DFT results

1. Cu2ZrY (Amm2, no. 38): r²SCAN density 6.600 g cm⁻³, mean nearest-neighbor separation 2.717 Å, unit-cell edge length a 4.255 Å, length of lattice vector b 3.456 Å, length of lattice vector c 10.51 Å, average Cu-site bond length (9 nearest neighbors) 2.809 Å
2. SrC2N2Se2 (C2/c, no. 15): GW (G0W0 from r²SCAN) computed smallest valence-to-conduction band gap at the same k-point 5.843 eV
3. Mg4Sr (Fmmm, no. 69): HSE12s average volume per atom 30.3 Å^3/atom; vs measured: Mg4Sr (P63/mmc): volume 30.15 Å³/atom (diffraction)
4. TiW3C4 (P-6m2, no. 187): PET-OMat-S (machine-learned potential) average volume per atom 10.6 Å^3/atom
5. Ca2GeO4 (Pbam, no. 55): r²SCAN computed E_gap 3.46 eV
6. CdSr2BaTe4 (Cmmm, no. 65): r²SCAN density 5.293 g cm⁻³, mean nearest-neighbor separation 3.240 Å, unit-cell edge length a 9.368 Å, length of lattice vector b 13.37 Å, length of lattice vector c 4.686 Å, average Cd-site bond length (6 nearest neighbors) 3.158 Å
7. AgSrO2 (P4/mmm, no. 123): MACE-MPA-0 (machine-learned potential) average volume per atom 15.3 Å^3/atom
8. GaIn3Sc3N7 (R3m, no. 160), +0.5% equibiaxial strain in (0001): r²SCAN ε(0) 55.2
9. ZrMo2S3Te3 (P3m1, no. 156): rVV10 average volume per atom 23.7 Å^3/atom
10. AlInSc2N4 (P3m1, no. 156): r²SCANh computed E_gap 2.84 eV
11. Al3Au2Sr (P6/mmm, no. 191): HSE incompressibility 85 GPa
12. wurtzite BP: r²SCAN formation energy from the elements -0.48 eV/atom; vs measured: BP (F-43m): formation enthalpy -115 kJ/mol (give or take 0.024, from β-rhombohedral boron and white phosphorus, at 298 K, by fluorine combustion calorimetry)
13. InZn3ScO6 (R3m, no. 160), at a pressure of 4 GPa: MACE-MPA-0 (machine-learned potential) average volume per atom 12.5 Å^3/atom
14. MoHfGe (Pnma, no. 62), +1.5% [010] uniaxial strain: HISS DOS near EF (about ±0.4 eV) 0.282 states/eV per atom, E_strained − E_unstrained 1.515 meV per atom, tension-positive uniaxial stress 2.146 GPa
15. ZrHf2S5Se (Cm, no. 8): r²SCAN+D3(BJ)-ATM average volume per atom 23.2 Å^3/atom
16. NiRh2LaB (P4/mmm, no. 123): HSE average volume per atom 14.7 Å^3/atom